DFT results

B1 ClLi, under biaxial strain of +2.4% in the (001) plane by DFT-PBEsol → strain energy 3.389 meV per atom, average in-plane normal stress (+ tensile, − compressive) 1.459 GPa
RbO (P63/mmc) by revPBE+D3 (remark: doubtful: it relaxed to a cell whose proportions differ from the given one's by over 8%) → direction-averaged hole mass mh (harmonic mean) 2.529 mₑ
hexagonal LiO by DFT-PBEsol → average volume per atom 8.0 Å3/atom; vs experiment: volume 8.47 Å³/atom (diffraction)
Li2CuSb (F-43m), +2% uniaxial strain along [111] by PBE0 → calculated smallest direct gap 2.074 eV
IK3O (Pm-3m), at p = 4 GPa by DFT-PBEsol → average volume per atom 25.5 Å3/atom; vs experiment: IK3O (Pm-3m) at ambient pressure: volume 29.49 Å³/atom (diffraction)
zinc-blende AlAs (F-43m) by GW (G₀W₀@PBE) → calculated smallest direct gap 2.709 eV; vs experiment: smallest direct gap 3.02 eV (298 K, at zone centre)
GeHfNi (F-43m), under biaxial strain of -1.2% in the (001) plane by DFT (r2SCAN) → calculated Eg 0.68 eV
Cd2Li5 (R-3m) by PW91 → ΔHf -0.21 eV/atom
KN3 (R-3m) by DFT (r2SCAN) → density ρ 1.662 g/cm3, mean nearest-neighbour distance 1.597 Å, a 4.153 Å, length of lattice vector c 16.28 Å, average of the 6 shortest interatomic distances from the K site 2.845 Å; vs experiment: KN3 (I4/mcm): density 2.038 g/cm³
MgO6Pb2W (Fm-3m) by PBEsol0 → calculated Eg 4.41 eV
3C-CSi (F-43m), biaxially strained by +3% in the (110) plane, cell otherwise fixed by DFT-PBEsol → mean nearest-neighbour distance 1.911 Å, minimum distance from Si to its nearest neighbors 1.911 Å, maximum first-shell bond length around silicon 1.937 Å
rhombohedral Al4C3, under biaxial strain of +1% in the (0001) plane by TPSS → calculated smallest direct gap 1.933 eV